Calculated properties

[PBE0@PBE] LiH in Fm-3m, No. 225, (001) surface plane, slab thickness = 16.1 Å: calculated band gap = 3.91 eV
[r2SCAN] CsNa2BO3, (100) film, about 9 Å thick, with Se for the outermost O: electron affinity = 1.35 eV
[PBEsol] Co3La2 in Cmce, No. 64: lattice constant a = 4.711 Å, lattice constant b = 10.12 Å, lattice constant c = 7.583 Å, density = 8.348 g/cm³, mean distance to the nearest neighbour = 2.579 Å, shortest distance between two atoms = 2.355 Å; vs measured: a = 4.853, b = 10.35, c = 7.801 Å (on the paper's own axes)
[PBE] TaSiC2 in P3m1, No. 156, neutral silicon on the tantalum site (site 3 of 3), 36-atom cell, μ_i = μ_i(pure element): formation energy = 0.42 eV